- Rb2GeClBr3 (space group Immm): optB88-vdW formation energy per atom -1.75 eV atom⁻¹
- Ti2NbAl3 (space group Cmmm), neutral Ti-on-Nb antisite, 36-atom cell: DFT-HSE06 D(E) averaged from about 0.4 eV below to about 0.4 eV above E_F 0.483 states/eV per atom
- HgZnO2 (space group I-42d), (110) face, slab thickness = 5.3 Å: DFT-r2SCAN calculated direct gap E_g,dir 1.809 eV
- SrCo2C2 (space group I4/mmm), Mn replacing Co, substitution level 1/10: DFT-r2SCAN lattice parameter along the a axis 3.389 angstrom, unit-cell edge length c 10.76 angstrom, mean dopant-site bond length (CN = 4) 1.875 angstrom, relative change in volume per atom 0.861 %
- Hg3Zn2Se5 (space group Cm): DFT-r2SCAN lattice parameter along the a axis 7.283 angstrom, cell length b 4.206 angstrom, unit-cell edge length c 17.62 angstrom
- SiC (space group P3m1), B substituting for C (site 5 of 5), 1 in 20: DFT-HSE06 calculated widest band gap in the vicinity of the Fermi level 1.632 eV, calculated HOMO-LUMO energy gap ΔE_HL 0.000 eV [expt.: undoped SiC (α, P63mc): band gap = 3.0 eV (300 K, indirect)]
- ScCo6Ge4Si2 (space group P6/mmm), (10-11) surface, 3.7 Å film: DFT-HSE06 calculated VBM–CBM gap 0.00 eV
- Mg2NiAg (space group Fm-3m): DFT (LDA) (remark: doubtful: it includes the strain energy of another functional's geometry) formation energy per atom -0.16 eV atom⁻¹
- BaPdTe (space group P63/mmc), neutral Ba vacancy, 24-atom cell, from the pure elements: LAK (remark: doubtful: it includes the strain energy of another functional's geometry) E_f 3.16 eV
- wolframite-type scandium orthoniobate, Ni replacing Sc, substitution level 1/4: DFT-HSE06 calculated widest band gap in the vicinity of the Fermi level 1.935 eV, calculated HOMO-LUMO energy gap ΔE_HL 1.935 eV, cell spin magnetic moment 3 μB, maximum local spin moment 2.175 μB [expt.: undoped ScNbO4 (monoclinic wolframite-type, P2/c): band gap = 4.8 eV (powder, UV-vis diffuse reflectance)]
- TiW8 (space group I4/mmm): DFT-r2SCAN lattice parameter along the a axis 9.514 angstrom, unit-cell edge length c 3.165 angstrom, D_calc 17.60 g/cc, mean NN distance 2.730 angstrom, minimum nearest-neighbour distance 2.712 angstrom
- Pd8Sn (space group I4/mmm): SevenNet-l3i5 (machine-learned potential) Voigt–Reuss–Hill shear modulus 42.37 GPa, VRH-averaged elastic modulus E 116.6 GPa, C11 232.2 GPa, C12 101.0 GPa, C13 140.4 GPa, C33 186.9 GPa
- HfTe2Cl2 (space group C2/m), (001) face, slab thickness = 12.9 Å: WC calculated VBM–CBM gap 0.39 eV
- CrCo3, (0001) film, about 8 Å thick, with Ir for the outermost Co: DFT-PBEsol D(E) averaged from about 0.2 eV below to about 0.2 eV above E_F 1.169 states/eV per atom, spin polarization near the Fermi level 0.10 %
- NaCNS (space group Pnma): DFT-r2SCAN calculated widest band gap in the vicinity of the Fermi level 4.581 eV, calculated HOMO-LUMO energy gap ΔE_HL 4.581 eV
- FeSi-type PtAl: EAM (force field) C11 134.4 GPa, C12 153.5 GPa, C44 20.16 GPa
- Zr4CN3 (space group P4/mmm), (110) face, slab thickness = 9.2 Å: r2SCAN+D3(BJ) D(E) averaged from about 0.2 eV below to about 0.2 eV above E_F 0.274 states/eV per atom
- KTlLiRhF6 (space group F-43m): SevenNet-0 (machine-learned potential) average volume per atom 14.2 A^3/atom
- Mg5S4Se (space group I4/mmm), (100) face, slab thickness = 3.7 Å: HISS electron affinity 2.95 eV
- In4N2PAs (space group P3m1): rSCAN D(E) averaged from about 0.4 eV below to about 0.4 eV above E_F 0.085 states/eV per atom
- Sr2Au4InSn3 (space group P-4m2), Mg replacing In, substitution level 1/4: HSE12 D(E) averaged from about 0.4 eV below to about 0.4 eV above E_F 0.312 states/eV per atom
- Hf3Sn2S5Se5 (space group P3m1), Cr replacing Sn (site 2 of 2), substitution level 1/6: PET-OMat-S (machine-learned potential) (remark: doubtful: it includes the strain energy of another functional's geometry) substitutional energy -0.24 eV
- B2 CoGa, Rh replacing Ga, substitution level 1/16: DFT-PBEsol D(E) averaged from about 0.4 eV below to about 0.4 eV above E_F 0.741 states/eV per atom
- CrCoPt2 (space group I4/mmm), (100) face, slab thickness = 3.7 Å: optPBE-vdW (remark: not the ground state) magnetic moment per atom 1.42 μ_B/atom
- TaNb4Se4 (space group I4/m): DFT-PBEsol D(E) averaged from about 0.4 eV below to about 0.4 eV above E_F 0.525 states/eV per atom, ΔE_mix vs. I4/m Nb5Se4 and I4/m Ta5Se4 -19.55 meV atom⁻¹
- SrAg2TeS (space group Cmcm): DFT-PBEsol directional harmonic mean hole mass ⟨1/m_h*⟩⁻¹ 0.173 m0, Γ-point frequency of the computational cell's topmost phonon branch 254.7 cm-1
- MgLa2Zn (space group P4/mmm): MACE-MPA-0 (machine-learned potential) bulk elastic modulus 39 GPa
- In5Al2N3As4 (space group R3m), Mg substituting for In (site 5 of 5), 1 in 15: DFT-PBEsol substitutional energy -0.88 eV
- CaLa2Te3 (space group P-3m1), (10-10) face, slab thickness = 7.8 Å: DFT-r2SCAN mean NN distance 3.080 angstrom, geometric slab thickness excluding atomic radii 6.538 angstrom, minimum nearest-neighbour distance 3.034 angstrom
- AlSeO4F (space group P-1), neutral vacancy on the F sublattice, calculated in a cell of 28 atoms: DFT-r2SCAN cell spin magnetic moment 1 μB
- CsSrCO3F (space group Amm2), K replacing Sr, substitution level 1/4: DFT-r2SCAN lattice parameter along the a axis 4.974 angstrom, cell length b 5.445 angstrom, unit-cell edge length c 9.442 angstrom, mean dopant-site bond length (CN = 8) 2.808 angstrom, relative change in volume per atom 3.475 %
- SrAu2Sn2 (space group P-1): DFT-r2SCAN average volume per atom 25.5 A^3/atom